Calculated properties

DFT (LDA) gives B2 NiMn in Pm3̄m, cubic (+3% shear strain between [001] and [110]) a density of states within about 0.2 eV of the Fermi energy of 1.093 states/eV per atom, a spin polarisation of the electronic states near the Fermi level of -32.20 %, a largest atomic spin magnetic moment of 3.203 μ_B, an energy relative to the unstrained structure of 3.899 meV per atom and a tangential stress of 3.614 GPa. DFT-PBE predicts that Al₄AsSb₂P in Pm, monoclinic has a bulk modulus B_0 of 59 GPa. DFT (LDA) gives CoPt₃Si₈ in R3̄m, rhombohedral a density of states within about 0.4 eV of the Fermi energy of 0.195 states/eV per atom. DFT-PBEsol predicts that Cd₂SnGeO₆ in R3, rhombohedral has a formation energy per atom of -1.5 eV/atom. B3LYP predicts that La₂YLuO₆ in P3m1, trigonal has a calculated band-gap energy of 6.0 eV. DFT-PBEsol gives lithium disilicate in Ccc2, orthorhombic (+3% biaxial strain in the (001) plane, other dimensions held) a mean in-plane normal stress in the tension-positive convention of 5.424 GPa. PET-OMat-S (machine-learned potential) predicts that BaCaMg₄Sb₄ in P2/m, monoclinic has a minimum optical phonon frequency ω_min at the Γ point (imaginary modes negative) of 61.13 cm⁻¹. Experiment gives ScS (Fm-3m) a volume of 17.23 Å³/atom (diffraction). DFT (LDA) predicts that rocksalt scandium monosulfide in Fm3̄m, cubic has an atomic volume of 17 A^3/atom. PW91 gives FePtAuNi in Pmmm (remark: not the ground state) a density of states within about 0.2 eV of the Fermi energy of 0.924 states/eV per atom, a mean Fermi velocity ⟨v_F⟩ of 2.683 10⁵ m/s, a spin polarisation of the electronic states near the Fermi level of -67.37 % and a largest atomic spin magnetic moment of 3.100 μ_B. DFT-PBEsol predicts that RuIr in Cmmm, orthorhombic has a density of 17.17 g/cm^3, a mean distance to the closest neighbouring atom of 2.660 Å, an a of 2.672 Å, a length of lattice vector b of 4.601 Å, a lattice parameter c of 4.615 Å and a mean Ir-site bond distance (CN = 10) of 2.665 Å. DFT (LDA) predicts that Ga₂AsCl in Pmn2₁, orthorhombic (+3.38% shear strain between [001] and [010]) has a density of states within about 0.2 eV of the Fermi energy of 0.059 states/eV per atom, an energy relative to the unstrained structure of 2.780 meV per atom and a tangential stress of 0.995 GPa. DFT-r2SCAN predicts that LiAlPb2O6 in P4/mmm (remark: doubtful) has a density of states within about 0.2 eV of the Fermi energy of 0.144 states/eV per atom. DFT-PBEsol predicts that a freestanding sheet of ZrSeTe has a calculated minimum direct energy gap of 0.680 eV. DFT-r2SCAN gives LiFe₆Ga₄ in R3̄m, rhombohedral (remark: doubtful: it includes the strain energy of another functional's geometry) a formation energy per atom of -0.1 eV/atom. PBEsol+D3(BJ) predicts that InB₂N₂Sb in P3m1, trigonal (at 3 GPa) has a density of states within about 0.2 eV of the Fermi energy of 0.128 states/eV per atom. Experimentally, CuCl (F-43m) has a band gap of 3.4 eV. DFT-PBEsol predicts that wurtzite copper(I) chloride has a calculated band-gap energy of 0.6 eV.